First-principles data

When Cr1 O10 Si4 [P-1, No. 2] is calculated with r2SCAN+U, the rigidity modulus is 28.2 GPa, the Young modulus is 68.7 GPa, the Poisson's coefficient ν is 0.22, the theoretical density is 2.34 g/cm^3, the bulk modulus B is 33.8 GPa and the universal anisotropy is 2.4.

When PuBr3-type dysprosium(III) chloride is calculated with r2SCAN+rVV10, the rigidity modulus is 18.7 GPa, the Young modulus is 47.0 GPa, the Poisson's coefficient ν is 0.26, the theoretical density is 4.76 g/cm^3, the bulk modulus B is 25.2 GPa and the universal anisotropy is 2.3. Experimentally, DyCl3 (C2/m) has a density of 3.67 g/cm³ (273 K).

When Ag1 Hf1 Pd6 [P4/mmm, No. 123] is calculated with DFT (r2SCAN), the rigidity modulus is 54.0 GPa, the Young modulus is 147 GPa, the Poisson's coefficient ν is 0.36, the theoretical density is 12.2 g/cm^3, the bulk modulus B is 170 GPa and the universal anisotropy is 1.8.

When Ca1 Ga2 Mg1 [Pnma, No. 62] is calculated with DFT (r2SCAN), the rigidity modulus is 31.0 GPa, the Young modulus is 76.0 GPa, the Poisson's coefficient ν is 0.23, the theoretical density is 3.70 g/cm^3, the bulk modulus B is 45.9 GPa and the universal anisotropy is 0.43.

When calcium metagermanate perovskite [Pnma, No. 62] is calculated with DFT (r2SCAN), the rigidity modulus is 116 GPa, the Young modulus is 292 GPa, the Poisson's coefficient ν is 0.26, the theoretical density is 5.15 g/cm^3, the bulk modulus B is 199 GPa and the universal anisotropy is 0.16. Measurements on CaGeO3 (Pnma) find a shear modulus of 109.5 GPa (ultrasonic interferometry with synchrotron X-rays), a density of 5.17 g/cm³ (perovskite) and a bulk modulus of 194 GPa (orthorhombic perovskite, single crystal, high-pressure single-crystal X-ray diffraction).

When Co2 Ga4 Rh1 [I4/mmm, No. 139] is calculated with DFT (r2SCAN), the rigidity modulus is 71.9 GPa, the Young modulus is 187 GPa, the Poisson's coefficient ν is 0.30, the theoretical density is 8.58 g/cm^3, the bulk modulus B is 154 GPa and the universal anisotropy is 0.81.

We ran DFT (r2SCAN) on Al20 Ti2 Yb1 [Fd-3m, No. 227] and found that its rigidity modulus is 61.4 GPa, its Young modulus is 151 GPa, its Poisson's coefficient ν is 0.23, its theoretical density is 3.48 g/cm^3, its bulk modulus B is 92.7 GPa and its universal anisotropy is 0.25.

When Ir7 Si6 Ti4 [Im-3m, No. 229] is calculated with DFT (r2SCAN), the rigidity modulus is 108 GPa, the Young modulus is 280 GPa, the Poisson's coefficient ν is 0.30, the theoretical density is 11.6 g/cm^3, the bulk modulus B is 236 GPa and the universal anisotropy is 0.01.